- MgSr2TeO6(010) [C2/m, no. 12]: r2SCAN surface energy γ 1.4 J m⁻²
- Pb2TeO5 [C2/c, no. 15]: HSE06 computed energy gap 3.5 eV
- Fe7Ni2 [P-3m1]: r2SCAN total magnetic moment per atom 2.4 Bohr magnetons per atom
- ZnGaSnSb3 [Imm2]: r²SCAN+rVV10, with faces that a learned potential relaxed and DFT didn't formation energy of a 5 nm nanoparticle from MLIP-relaxed slabs (no DFT relaxation) 0.066 eV atom⁻¹
- InZnAsSe [R3m, no. 160]: HSE06 computed min. direct gap 0.95 eV, computed electronic band gap E_g with SOC included 0.82 eV, ρ 5.32 g/cm³, ΔE vs. competing phases 46 meV/atom
- Mg5TeSe4 [I-4m2, no. 119]: an optimally tuned hybrid (PBE-based, with a spin-orbit correction) computed band gap indirectness (E_dir − E_g) from the optimally tuned hybrid 0.00 eV
- SiBr2Cl2(011) [P2_1/c, no. 14]: r²SCAN+rVV10 VBM depth below vacuum 7.5 eV
- geikielite (TiMgO3), (10-14) surface: r2SCAN (remark: about 1.5 eV less on a face of like energy) electron affinity at the semilocal level 3.61 eV, ionisation energy I at the semilocal level 7.66 eV
- IrBiBa2O6 [R-3, no. 148]: r2SCAN ρ 8.39 g/cm³, ΔE vs. competing phases 20 meV/atom, cohesive energy 4.96 eV atom⁻¹
- In7Pt4La3(112) [C2/m, no. 12]: r2SCAN r2SCAN E_ads(H2O, molecular) -0.88 eV
- Ir2Ta2La [I4/mmm, no. 139]: r2SCAN total magnetic moment per atom 0.0 Bohr magnetons per atom
- DySiO [R-3m], (01-12) surface: r2SCAN surface energy γ 1.2 J m⁻²
- Zn2Ta3N(110) [P4_132, no. 213], slab: large: RPBE RPBE ΔE_ads(*H) -1.24 eV, OH adsorption energy (RPBE) -2.226 eV, difference in adsorption energy (H minus OH) calculated with the RPBE functional 0.99 eV
- Al2Fe2Se5 [P-3m1, no. 164]: r²SCAN+rVV10 average volume per atom 22 Å³/atom
- HfTaN2 [C2/m], no spin: r2SCAN average volume per atom 11 Å³/atom
- NbLi7O6 [P1, no. 1]: DD-r²SCANH with spin-orbit coupling computed energy gap 6.9 eV
- BiPt2Er5 [I4/mcm, no. 140]: r²SCAN+rVV10 (remark: 4f moments left out) total magnetic moment per atom 0.0 Bohr magnetons per atom
- InAu2Ho2(111) [P4/mbm, no. 127]: r2SCAN surface energy γ 1.2 J m⁻²
- Au7Mg [Fm-3m, no. 225]: r²SCAN+rVV10 total magnetic moment per atom 0.0 Bohr magnetons per atom
- Ta2Tb2C3 [C2/m, no. 12]: r2SCAN ρ 10.84 g/cm³, ΔE vs. competing phases -12 meV/atom, density of states at the Fermi energy 0.45 per eV per atom
- MoHfN2 [P6_3/mmc, no. 194]: r2SCAN ρ 11.54 g/cm³, ΔE vs. competing phases 394 meV/atom, cohesive energy 6.30 eV atom⁻¹, density of states at the Fermi energy 0.72 per eV per atom
- GaScMgO4 [R3m, no. 160]: r2SCAN G-modulus 74 GPa, tensile modulus 194 GPa
- Bi6AgS9 [C2/m, no. 12]: r²SCAN+rVV10 total magnetic moment per atom 0.0 Bohr magnetons per atom
- IrSc6O12 [R-3, no. 148]: r2SCAN enthalpy of formation -3.2 eV atom⁻¹
- InZn2AgS4 [I-4, no. 82]: HSE06 computed min. direct gap 2.14 eV
- Al2Zn3Ag4 [P-1, no. 2], interstitial Ne: r2SCAN (remark: with one Zn atom pushed out of its site, with the framework broken) interstitial neon binding energy -3.69 eV
- Pt3CaLi2(11-21) [P6/mmm, no. 191]: r2SCAN E_vac − E_F 3.7 eV
- Bi8Pd8HfY7 [F-43m, no. 216]: r2SCAN enthalpy of formation -1.0 eV atom⁻¹
- CuScS2 [P3m1]: r²SCAN+rVV10 average volume per atom 18 Å³/atom; vs observed: volume = 18.40 Å³/atom (diffraction)
- Al14Ca11O32 [C2, no. 5], Au-on-Al substitution: the study of a defect in DD-RSH-CAM (with r²SCAN's lattice and size correction) DD-RSH-CAM donor transition level below the conduction band minimum 4.61 eV, defect acceptor ionization energy E_A − E_V from DD-RSH-CAM 5.15 eV, distance of the deepest charge transition level from the closer band edge, calculated with DD-RSH-CAM 2.87 eV
- La3O3Se [C2/m, no. 12]: r2SCAN G-modulus 27 GPa, tensile modulus 70 GPa
- Bi2Pb4Te7 [R-3m, no. 166]: HSE06 computed min. direct gap 0.98 eV